First-principles data

r2SCAN gives the (201) surface of Al2SF4 (P42/n) a γ_surf of 0.6 J/m^2.

r2SCAN gives the (010) surface of stibiotantalite (TaSbO4) a γ_surf of 0.9 J/m^2.

LDA predicts that ScHf3N4 (Pm-3m, #221) has a net magnetic moment μ of 0.0 Bohr magnetons per atom.

r2SCAN+rVV10, without spin-orbit coupling, averaged at 300 K, over all directions gives Cs2Rb3Na2Ag8V5O20 (C2, #5) a direction-averaged hole mass of 1.96 m₀.

r2SCAN predicts that AlAsO4 (P2/c) has a formation energy from the elements of -2.1 eV atom⁻¹. Experimentally, AlAsO4 (P3121) has a formation enthalpy of -1431.1 kJ/mol, or -2.4721 eV/atom (298.15 K).

r2SCAN gives NbWRe2 (Fm-3m, #225) a V/N of 16 Å^3/atom.

r2SCAN+rVV10 gives Ta2Mo2O11 (R-3m, #166) a net magnetic moment μ of 0.0 Bohr magnetons per atom.

DD-r2SCANH with spin-orbit coupling predicts that SrCa2GeS4 (Pm) has a calculated electronic band gap of 2.2 eV.

r2SCAN predicts that Ca2Y4Ir4Ge3Si3 (Cm) has a V/N of 20 Å^3/atom.

r2SCAN predicts that SrCa4Ni18 (R3m, #160) has a formation energy from the elements of 0.0 eV atom⁻¹.

r2SCAN gives the (112) surface of NbGa3 (I4/mmm) an E_vac − EF of 4.3 eV.

r2SCAN gives Al2Si34C35O (Pmm2, #25) a rigidity modulus of 193 GPa.

r2SCAN predicts that PbW2O8 (P213) has a net magnetic moment μ of 0.0 Bohr magnetons per atom.

the study of a defect (r2SCAN, against HSE06's band edges, with one trapped carrier's self-interaction removed) gives phosphorus at the sulfur position (P(S)) in Be4SeS3 (Pmn2_1, #31) a mid-gap defect formation energy in the most favourable chemical-potential limit of 0.46 eV.

r2SCAN gives Pd5Cu2Si (Pbam, #55) a ρ_calc of 10.42 g cm⁻³, a formation energy ΔEcp relative to the most competing phases of 6 meV/atom, a cohesive energy of 4.48 eV atom⁻¹ and an electronic density of states at the Fermi level N(EF) of 0.40 per eV per atom.

r2SCAN+rVV10 gives CsKAgNbS4 (C2/c) a net magnetic moment μ of 0.0 Bohr magnetons per atom.

r2SCAN gives Mg32Pt17 (P-4m2, #115) a net magnetic moment μ of 0.0 Bohr magnetons per atom.

the study of adsorption in HSE06 (starting from r2SCAN's structures) predicts that CuInW2O8(010) surface (C2/c, #15) (slab: large) has an adsorption energy E_ads of CO calculated with the HSE06 hybrid functional of -0.75 eV.

r2SCAN gives MoFe42Si13As2 (I4mm, #107) a V/N of 12 Å^3/atom.

r2SCAN predicts that Tl3Ga9O2S13 (P-6, #174) has a formation energy from the elements of -1.0 eV atom⁻¹.

PBEsol gives Ti4Ag2Au3C3 (P63/mmc) a ρ_calc of 10.53 g cm⁻³, a formation energy ΔEcp relative to the most competing phases of 18 meV/atom and an electronic density of states at the Fermi level N(EF) of 0.32 per eV per atom.

r2SCAN predicts that BeSnF6 (R-3, #148) has an electronic contribution to the dielectric constant from r2SCAN of 2.26.

band alignment (HSE06, as a correction to r2SCAN) predicts that the (10-10) surface of catangasite (Ca3Ga3TaSi2O14) (against: SiC) has a CBO with respect to cubic SiC (HSE06) of 1.48 eV, a HSE06 hole injection barrier from cubic SiC of 2.17 eV and a HSE06 limiting barrier height for carriers from cubic SiC at the most stable facet of 1.48 eV.

r2SCAN predicts that the (110) surface of Ni13Fe2O16 (C2/m) has a γ_surf of 1.5 J/m^2.

r2SCAN gives Ti6O (P-31c, #163) a V/N of 15 Å^3/atom. As measured, Ti6O (P-31c) has a volume of 15.49 Å³/atom (diffraction).

RPBE predicts that the (100) surface of HfTi7N8 (Fm-3m) has an energy of adsorption of OH (GGA-RPBE) of -1.43 eV.

r2SCAN+rVV10 predicts that the (100) surface of Nb2O2F3 (C2/c) has an EA (semi-local DFT) of 5.29 eV and a semilocal IP of 5.60 eV.

a learned potential, on a structure that the potential relaxed and DFT didn't gives ScTe3 (P31m, #157) a volume after relaxation with a machine-learning interatomic potential instead of DFT of 30.00 Å^3/atom, a formation energy from a machine-learning potential on its own relaxed structure without DFT relaxation of -0.761 eV atom⁻¹ and a MLIP energy above competing phases (MLIP-relaxed structure, no DFT relaxation) of 122 meV/atom.

r2SCAN predicts that Be3AlN3 (P-31m, #162) has a calculated electronic band gap of 4.5 eV.

r2SCAN gives InAsSe3 (Cmc21) an electronic contribution to the dielectric constant from r2SCAN of 11.93.

r2SCAN predicts that CuTi10N8 (P1, #1) has a V/N of 11 Å^3/atom.

PBEsol predicts that Ta8Si5 (C2/c, #15) has a ρ_calc of 12.97 g cm⁻³, a formation energy ΔEcp relative to the most competing phases of 48 meV/atom and an electronic density of states at the Fermi level N(EF) of 0.41 per eV per atom.